Simulation summary

According to HSE06, LaCo4Al (P-6m2) (remark: doubtful: the cell isn't fully relaxed) has a mean density of states in a window of roughly ±0.4 eV centred on E_F of 0.509 states/eV per atom, a spin polarisation near the Fermi level of -28.72 % and a largest local spin magnetic moment μ_spin of 2.195 μ_B.
At the LDA level, a neutral germanium-on-silicon antisite defect (site 1 of 6) in GeSi5 (C2) (48-atom supercell, Ge-rich conditions) (remark: doubtful: it includes the strain energy of another functional's geometry) shows a formation enthalpy of 0.00 eV.
At the PBEsol level, strontium on the barium site in BaOsF6 (R-3m) (on 1 of 4 sublattice sites) shows a total magnetic moment per cell of 8 μ_B and a largest local spin magnetic moment μ_spin of 1.149 μ_B.
According to r2SCAN+D3(BJ)-ATM, a neutral N-on-P antisite (site 2 of 3) in In6NP3As2 (Cm) (36-atom cell, from the pure elements) has a formation enthalpy of 1.32 eV.
According to optB88-vdW, InGaLu2O6 (C2/m) has a m_e* of 0.29 m_0.
According to PBEsol, the (10-10) face of MnHfF6 (R-3) (t_film = 8.3 Å) has a net magnetic moment μ of 0.62 μB per atom.
At the r²SCAN level, the (010) surface of ZrPdGe (P21/m) (3.9 Å film) shows a VBM depth below vacuum of 4.56 eV.
According to vdW-DF3-opt1, the (010) surface of RbK2I3 (Immm) (10.7 Å film) has a calculated bandgap of 3.88 eV.
According to HSE06, O substituting for C (site 2 of 2) in Zr8C3N2 (C2/m) (1 in 6) has a mean density of states in a window of roughly ±0.4 eV centred on E_F of 0.355 states/eV per atom.
According to r2SCAN+rVV10, the (1 0 0) face of Sr2CuCrO3S (P4/nmm) (t_film = 9.7 Å) has a VBM depth below vacuum of 3.23 eV.
According to r²SCAN, BeZn3Te2S2 (Cmm2) has a m_e* of 0.24 m_0.
According to GLLB-SC, CaPtH4 (Immm) has a m_e* of 0.30 m_0.
At the PBEsol level, PbSiO3 (Pm-3m) shows a compression modulus of 220 GPa. Experiment gives PbSiO3 (P2/c) a bulk modulus of 52 GPa (synchrotron X-ray diffraction in a diamond anvil cell with helium).
According to rev-vdW-DF2, potassium on the cesium site in CsRbZn2P2 (P-3m1) (on 1 of 4 sublattice sites) (remark: doubtful: it includes the strain energy of another functional's geometry) has a ΔE_sub of 0.10 eV.
At the r²SCAN level, the (1 0 0) face of ZrTiAg (P4/nmm) (t_film = 10.4 Å) shows a mean distance to the closest neighbouring atom of 2.830 Å, a slab thickness d between the centres of the outermost atoms of 8.650 Å and a smallest interatomic separation of 2.743 Å.
According to PBEsol, a (100) film of SrPdAuAs2 (about 9 Å thick (on the ordered crystal's own axes), with Cu for the outermost Au) has a mean distance to the closest neighbouring atom of 2.605 Å, a thickness between the outermost atoms of 6.814 Å and a distance from a substituted site to the nearest host atom in the film of 2.415 Å.
At the MS-PBEl level, titanium on the scandium site in Sc2Ni3Zn (P63/mmc) (on 1 of 12 sublattice sites) shows a mean density of states in a window of roughly ±0.4 eV centred on E_F of 0.648 states/eV per atom.
At the Stillinger-Weber (force field) level, the (0 1 0) face of ordered Cd0.8Hg0.2Te (Cm) (t_film = 9.2 Å) shows a specific surface energy of 0.56 J m⁻².
At the EAM (force field) level, Co5Al3 (Cmmm) shows a Hill shear modulus of 88.07 GPa, an E_VRH of 216.5 GPa, a Hill-averaged Poisson ratio of 0.229, a polycrystalline longitudinal sound velocity of 5.854 km/s, a transverse sound velocity v_t of the polycrystalline aggregate of 3.469 km/s and an elastic Debye temperature θ_D of 519.9 K.
According to HSE12s, Mg2HfIn (P4/mmm) has a mean density of states in a window of roughly ±0.4 eV centred on E_F of 0.374 states/eV per atom.
At the MACE-MPA-0 (machine-learned potential) level, Sr2Pd3Au3Ga2 (C2/m) shows a compression modulus of 68 GPa.
At the LDA level, the (1 0 0) face of Rb3AuSn4 (Pmmn) (t_film = 10.6 Å) shows an electron affinity (EA) of 3.11 eV.
At the PBEsol level, chromium on the gold site in yuanjiangite (AuSn) (on 1 of 16 sublattice sites) (remark: doubtful) shows a mean density of states in a window of roughly ±0.4 eV centred on E_F of 0.365 states/eV per atom and a total magnetic moment per cell of 4.054 μ_B.
According to WC, Co10CuNi (Cm) has a mean density of states in a window of roughly ±0.4 eV centred on E_F of 1.002 states/eV per atom, a spin polarisation near the Fermi level of -53.32 % and a largest local spin magnetic moment μ_spin of 1.653 μ_B.
At the r2SCAN+SOC level, SmRu2Ge2 (I4/mmm) shows a net magnetic moment μ of 1.12 μB per atom.
According to HSE06, a (100) film of MgNi2Si2 (about 11 Å thick (on the ordered crystal's own axes), with In for the outermost Mg) has a calculated bandgap of 0.00 eV.
At the r2SCAN+D4 level, the (11-20) face of MgAgCl3 (R-3) (t_film = 9.7 Å) shows a VBM depth below vacuum of 7.21 eV.
According to SevenNet-0 (machine-learned potential), a neutral copper-on-nickel antisite defect (next to 4 Co and 8 Ni) in CoNi6Cu (P4/mmm) (relative to the pure elements, supercell of 32 atoms) has a formation enthalpy of 0.08 eV.
At the MACE-MPA-0 (machine-learned potential) level, neutral hydrogen in an interstitial position in VPt14Ni (P4/mmm) (relative to the pure elements, supercell of 32 atoms) shows a formation enthalpy of 0.37 eV.
According to r2SCAN+D3(BJ), Ti2Se3 (P21/m) has a mean density of states in a window of roughly ±0.2 eV centred on E_F of 0.443 states/eV per atom.
At the PET-OMat-S (machine-learned potential) level, the (0 0 1) face of Ti2VGe6 (C222) (t_film = 13.4 Å) shows a specific surface energy of 1.22 J m⁻².
According to HSE06, the (0 1 0) face of ZrTi5C6 (C2/m) (t_film = 13.9 Å) (remark: doubtful: it includes the strain energy of another functional's geometry) has a specific surface energy of 3.99 J m⁻².